At the DD-RSH-CAM level, Al2GaScN4 (#8) (-1% uniaxial strain along [001]) shows a theoretical E_g of 4.87 eV.
At the GGA-PBEsol level, GaCd2AgTe4 (#121) (-0.5% biaxial strain in the (001) plane) shows a theoretical E_g of 0.47 eV.
According to DD-RSH-CAM, zinc-blende ZnSe (F-43m) (+2.25% uniaxial strain along [110], other dimensions held) has a theoretical E_g of 2.81 eV. As measured, unstrained ZnSe (cubic, F-43m) has a band gap of 2.8 eV.
According to r²SCAN, Ti2Zr3VN6 (#164) (on the lattice of HfZr3Ti2N6) has a theoretical E_g of 0.00 eV.
According to GGA-PBEsol, Zn4Pt2Rh (#139) has a theoretical E_g of 0.00 eV.
At the HSE level, NiLaGe (#109) shows a theoretical E_g of 0.00 eV.
At the GW (G0W0@r2SCAN) level, GaKSSe (#12) shows a theoretical E_g of 2.73 eV.
According to HSE, ZnAlPS (R3m) has a theoretical E_g of 3.02 eV.
At the HSE level, Ga2AlP2As (P3m1) shows a theoretical E_g of 2.21 eV.
According to HSE, N2H8AtCl (F-43m) has a theoretical E_g of 4.61 eV.
According to GGA-PBEsol, Bi2Ca2Sr3O2 (#115) has a theoretical E_g of 0.52 eV.
At the optPBE-vdW level, InGaNBi (#31) (on the lattice of InGaNSb) shows a theoretical E_g of 0.00 eV.
According to LDA, PbTe (P63/mmc) (+1.6% uniaxial strain along [11-20], other dimensions held) has a theoretical E_g of 0.00 eV. Experiment gives unstrained PbTe (phase not stated) a band gap of 0.3 eV (300 K, direct, at L point).
At the RS-DDH level, MgZn3Te4 (Amm2) shows a theoretical E_g of 2.24 eV. In the lab, MgZn3Te4 (alloy, F-43m) shows a band gap of 2.4 eV (UV-vis-NIR transmittance).
According to HSE, CuTiZr2 (#123) (+3% biaxial strain in the (100) plane, other dimensions held) has a theoretical E_g of 0.00 eV.
According to B1WC, Ga2In3P2Sb3 (#5) has a theoretical E_g of 0.81 eV.
According to GGA-PBEsol, Sn5Mg (#189) (+2.25% uniaxial strain along [0001], other dimensions held) has a theoretical E_g of 0.00 eV.
According to SCAN0, HfZrO4 (P-4m2) (+4.5% shear strain between [001] and [110]) has a theoretical E_g of 7.12 eV.
According to HSE, CaNaP (#189) has a theoretical E_g of 2.06 eV.
According to GGA-PBEsol, SnTi3 (#221) (+0.5% uniaxial strain along [111]) has a theoretical E_g of 0.00 eV.
At the HSE level, B2NP (#115) shows a theoretical E_g of 1.46 eV.
According to LDA, SnPbS2 (#8) has a theoretical E_g of 0.48 eV. As measured, SnPbS2 (Pnma) has an optical gap of 1.05 eV.
At the HSE level, ZnMgS2 (#33) shows a theoretical E_g of 3.98 eV.
At the HSE level, B5N4P (#82) (+0.8% uniaxial strain along [001]) shows a theoretical E_g of 4.30 eV.